Computed values

lithium aluminum selenide (Pna21, no. 33) by DFT-HSE06 => computed band gap E$_{g}$ 4.18 eV [experiment: band gap = 3.6 eV (powder, optical band gap)]